compound & symmetry & functional & remark & calculated smallest valence-to-conduction band separation at the same k-point [eV] & measured \\
\hline
SrAl2As2O7 & R-3 & HSE06 & - & 5.76 & - \\
BI$_{3}$ & P6$_{3}$/m & HSE06 & - & 3.69 & - \\
Ba$_{4}$N$_{2}$HBr & R$\bar{3}$m & HSE06 & - & 2.05 & - \\
Zn$_{3}$MgO$_{4}$ & Cm & HSE06 & - & 3.08 & Zn3MgO4 (alloy, P63mc): band gap = 3.83 eV (film, optical absorption) \\
Al$_{8}$SiO$_{14}$ & Pmc2$_{1}$ & HSE06 & - & 5.12 & - \\
Ag2MgSiSe3S & Cm & HSE06 & - & 1.99 & - \\
CsSbO$_{2}$ & C2/c & r2SCAN & - & 2.77 & - \\
Kurrol's salt (NaPO$_{3}$) & P2$_{1}$/c & HSE06 & - & 7.06 & - \\
elpasolite (AlNaK$_{2}$F$_{6}$) & - & HSE06 & - & 9.51 & - \\
chalcopyrite CdSiAs$_{2}$ & - & HSE06 & - & 1.43 & band gap = 1.6 eV \\
Tm$_{2}$S$_{3}$ & Ia$\bar{3}$ & HSE06 & 4f levels left out & 3.19 & - \\
SrCaO$_{4}$ & C2/m & HSE06 & - & 4.87 & - \\